DFT results

Compound	Symmetry	Case	experiment	Functional	Remark	Result
SiP2	-	selenium atom occupying a phosphorus lattice site (Se_P) (site 2 of 4) in a sheet, 1/32 substitution	-	N12	-	calculated widest DOS gap near the Fermi level EF 1.444 eV; calculated gap between the highest occupied and lowest unoccupied levels 0.000 eV
Ag5Te2S	C2/c, #15	-	-	PET-OMAD-S (machine-learned potential)	-	formation energy 0.0 eV atom⁻¹
GaIn2Se3	C2/m, #12	neutral missing indium atom (v_In) (next to 1 In and 3 Se), supercell of 36 atoms	-	rVV10	-	total spin moment per cell 1 μB; largest on-site spin moment 0.359 μB
UCo2Ge2	Cmmm	Sn substituting for Ge (site 1 of 2), 1 in 12	-	DFT-PBEsol	-	DOS within ~0.4 eV of EF 1.658 states/eV per atom; spin polarization around the Fermi energy 3.22 %; total spin moment per cell 6.889 μB; largest on-site spin moment 1.677 μB
InAuTe2	Pbcn, #60	neutral lithium interstitial (Li_i), 32-atom supercell, elemental reference states	-	rVV10	doubtful	E_form -0.9 eV
KF	P63/mmc, #194	-	KF (Fm-3m): volume = 19.11 Å³/atom (diffraction)	DFT-r2SCAN	-	V/N 19 Å³/atom
AgPd3La2Ge4	C222, #21	gallium atom occupying a germanium lattice site (Ga_Ge) (site 1 of 3), 1/12 substitution	-	DFT-r2SCAN	-	substitution energy -0.2 eV
Co2Cu2In3Sb3	P3m1, #156	-	-	DFT-r2SCAN	-	calculated VBM–CBM gap 0.0 eV
BaLa2Co	P-3m1	(11-20) surface, 6.1 Å film	-	DFT-HSE06	-	workfunction 2.4 eV
BiSF (11-20) surface	P63mc, #186	d_slab = 4.0 Å	-	DFT-PBEsol	-	conduction band minimum below the vacuum level 3.6 eV
Mg4Pd3	R-3	Cu substituting for Pd, 1 in 12	-	DFT-r2SCAN	-	a-axis length 11.97 Å; c-axis lattice parameter 5.537 Å; average of the 14 shortest interatomic distances from the doping site 2.951 Å; volumetric strain based on volume per atom -0.114 %
CuPt6Hf	P4/mmm, #123	-	-	r2SCAN+rVV10	-	DOS within ~0.4 eV of EF 0.737 states/eV per atom
CrV2B6	P6/mmm, #191	-	-	DFT-r2SCAN	-	DOS within ~0.2 eV of EF 0.384 states/eV per atom; spin polarization around the Fermi energy 4.78 %; largest on-site spin moment 1.868 μB
rutile SnO2	P42/mnm, #136	sodium atom occupying a tin lattice site (Na_Sn), Na doping level: 25%	-	TASK	-	total spin moment per cell 3 μB; largest on-site spin moment 0.742 μB
HfCoAs	Pnma	(001) surface, 10.7 Å film	-	DFT-HSE06	-	DOS within ~0.2 eV of EF 0.321 states/eV per atom
HfY2CaP4	P2/m, #10	-	-	DFT-HSE06	-	DOS within ~0.4 eV of EF 0.092 states/eV per atom
GaGe2Bi	-	(110) film, film thickness ~8 Å	-	DFT (LDA)	-	calculated VBM–CBM gap 0.0 eV
NiPt3 (11-20) surface	R-3m, #166	d_slab = 6.8 Å	-	HSE03	doubtful: it includes the strain energy of another functional's geometry	γ_surf 2.1 J/m2
SnCdGe2O6 (001) surface	C2/c, #15	d_slab = 7.9 Å	-	DFT-PBEsol	-	VBM depth below vacuum 5.4 eV
MnPd4Cu4	I4/mmm	(110) surface, 11.1 Å film	-	DFT-r2SCAN	-	DOS within ~0.2 eV of EF 0.365 states/eV per atom; spin polarization around the Fermi energy -11.84 %; largest on-site spin moment 3.964 μB
AlNaP2Se6	C2, #5	-	-	rVV10	-	V/N 25 Å³/atom
SnZnSe2	P63mc	-	-	DFT (LDA)	-	conduction-band effective mass 0.37 m_0
GdS2 (001) surface	P21/c, #14	d_slab = 3.9 Å	-	DFT-r2SCAN	-	largest on-site spin moment 6.992 μB
NiCo (10-11) surface	P-3m1, #164	d_slab = 4.1 Å	-	DFT-r2SCAN	-	magnetic moment 1.4 μB/atom